Simulation summary

| Formula | Symmetry | System | Method | Remark | Result | experiment |
|---|---|---|---|---|---|---|
| B2 W$_{0.5}$Mo$_{0.5}$ | No. 221 | - | DFT-r2SCAN | - | ρ(300 K) 6 μΩ-cm | - |
| ordered AlP$_{0.5}$As$_{0.5}$ | No. 156 | - | PBE+D4 | - | V/N 22 Å^3/atom | - |
| NbVRuC | No. 187 | - | DFT-PBEsol | - | softest optical mode frequency at q = 0 (negative if unstable) 51.40 cm⁻¹ | - |
| GaAl2P3 | I-4m2 | +1.6% uniaxial strain along [001], other dimensions held | GFN1-xTB (tight binding) | - | energy difference ΔE with respect to the unstrained lattice 1.758 meV atom⁻¹; uniaxial stress σ (positive in tension) 1.612 GPa | - |
| δ-Al$_{3}$Ni$_{2}$ | - | - | DFT-PBEsol | - | second-order elastic constant C$_{33}$ 298.8 GPa; second-order elastic constant C$_{44}$ 95.21 GPa; Poisson's ratio from the Hill-averaged bulk and shear moduli 0.234; longitudinal sound speed in the polycrystalline material 7.374 km s⁻¹; shear sound speed (polycrystalline) 4.346 km s⁻¹; Debye temperature from elastic constants 602.3 K | - |
| K$_{4}$CdAs$_{2}$ | No. 166 | - | LAK | - | formation enthalpy -0.5 eV/atom | - |
| YAlN$_{2}$ | No. 156 | +3% (0001) biaxial strain | DFT-PBEsol | - | isotropic shear modulus μ (Hill approximation) 43.13 GPa; Hill Young's modulus E$_{H}$ 116.1 GPa; second-order elastic constant C$_{11}$ 180.0 GPa; second-order elastic constant C$_{12}$ 93.99 GPa; second-order elastic constant C$_{13}$ 106.6 GPa | - |
| MgZnO2 | R-3m | -1.6% uniaxial strain along [1-100] | DFT (LDA) | - | computed band gap 2.9 eV | Mg0.5Zn0.5O (alloy): band gap 4.5 eV (film, metastable solid solution) |
| LaAl$_{4}$ | No. 139 | in the SrAl$_{4}$ lattice | DFT-r2SCAN | - | ρ(300 K) 31 μΩ-cm | - |
| KYTe2 | R-3m | on the lattice of KLaTe2 | DFT-PBEsol | - | hole effective mass (harmonic mean over directions) 0.349 m₀ | - |
| RuGe$_{2}$ | No. 139 | - | DFT-r2SCAN | - | total magnetic moment per atom 0.3 Bohr magnetons per atom | - |
| Rb | No. 229 | - | PET-MAD-S 1.6 (machine-learned potential) | - | V/N 94 Å^3/atom | volume 88.70 Å³/atom (90 K, diffraction) |
| Ta3AlC | Pm-3m | - | LAK | - | formation enthalpy -0.1 eV/atom | - |
| bct Sn | I4/mmm | - | DFT-PBEsol | - | density ρ 7.502 g/cc; avg. NN distance r$_{NN}$ 3.258 Å; lattice parameter a 3.577 Å; lattice parameter c 4.108 Å; average distance from the Sn site to its 12 nearest neighbors 3.364 Å | a = 3.182, c = 5.831 Å (diffraction); Sn (white, tetragonal, I41/amd): density 7.31 g/cm³ (298 K) |
| CaAl$_{2}$Si$_{2}$ | No. 164 | in the SrAl$_{2}$Si$_{2}$ lattice | vdW-DF-C09 | - | average DOS within approximately ±0.2 eV of the Fermi level 0.120 states/eV per atom | - |
| InGaAlP$_{3}$ | No. 156 | +2.4% [0001] uniaxial strain, lateral dimensions fixed | DFT-PBE | - | hole effective mass (harmonic mean over directions) 0.234 m₀ | - |
| KTlO$_{2}$ | No. 166 | - | DFT-PBEsol | without LO-TO splitting | highest Γ-point phonon frequency 415 cm⁻¹ | - |
| HfTi$_{2}$C$_{3}$ | No. 139 | - | SevenNet-l3i5 (machine-learned potential) | - | isotropic shear modulus μ (Hill approximation) 171.0 GPa; Hill Young's modulus E$_{H}$ 414.8 GPa; second-order elastic constant C$_{11}$ 462.5 GPa; second-order elastic constant C$_{12}$ 150.5 GPa; second-order elastic constant C$_{13}$ 107.9 GPa; second-order elastic constant C$_{33}$ 510.3 GPa | - |
| ordered Cd$_{0.5}$Mg$_{0.5}$Te | No. 160 | - | DFT-PBEsol | - | density ρ 4.814 g/cc; avg. NN distance r$_{NN}$ 2.794 Å; lattice parameter a 4.578 Å; lattice parameter c 22.34 Å; average distance from the Mg site to its 4 nearest neighbors 2.788 Å | - |
| NbP | No. 109 | under 6 GPa | DFT-PBEsol | - | computed band gap 0.0 eV | NbP (I41md) at ambient pressure: band gap 0 eV (a metal, no gap) |
| nickeline (NiAs) | P63/mmc | +1% biaxial strain in the (11-20) plane | DFT-r2SCAN | - | computed band gap 0.0 eV | unstrained NiAs (niccolite, P63/mmc): band gap 0 eV (metallic, no gap) |
| CsCl-type IrAl | - | under 2.5 GPa | DFT-PBEsol | doubtful | average DOS within approximately ±0.2 eV of the Fermi level 0.258 states/eV per atom | - |
| hcp Sr | No. 194 | - | DFT-r2SCAN | - | resistivity–mean free path product in the basal plane 35.98 10⁻¹⁶ Ω m²; bulk resistivity × MFP, c direction 19.82 10⁻¹⁶ Ω m² | - |
| hexagonal close-packed Zn | - | under 4 GPa | DFT-r2SCAN | - | V/N 14 Å^3/atom | Zn (P63/mmc) at ambient pressure: volume 15.21 Å³/atom (diffraction) |